Formula; Symmetry; Case; Functional; Volume [Å3/atom]; observed
orthorhombic ordered Cu3Sn0.5Ge0.5; Pmm2; -0.8% uniaxial strain along [010]; PBE; 14; -
open-framework silicon (Si24); -; -; PET-MAD-S 1.6 (machine-learned potential); 22; Si (Fd-3m): volume = 20.02 Å³/atom (diffraction)
InGa2B3N6; P3m1; at 3 GPa; PBE; 9; -
monoclinic MoTa2GeSi5; Cm; -; PBEsol; 14; -
cubic Ag6AsPO8; P23; at 12 GPa; PBE; 13; -
HgZnS2; R3m; -; LDA; 21; -
rhombohedral Fe3CrCo2O8; R-3m; +1.5% biaxial strain in the (0001) plane; rigid-ion Morse (force field); 11; -
trigonal Be2MgN2; P-3m1; -; CHGNet 0.3.0 (machine-learned potential); 8; volume = 7.70 Å³/atom (diffraction)
hexagonal gallium nitride; -; -; GFN1-xTB (tight binding); 13; volume = 11.52 Å³/atom (diffraction)
rhombohedral ordered Mg0.5Zn0.5O; R-3m; -; PBEsol; 10; -
orthorhombic ordered W0.25Mo0.75Se2; Pmm2; -0.75% biaxial strain in the (010) plane; r²SCAN+rVV10; 21; -
orthorhombic Mn3SnAg2O8; Cmc2_1; -; PBE+U; 12; -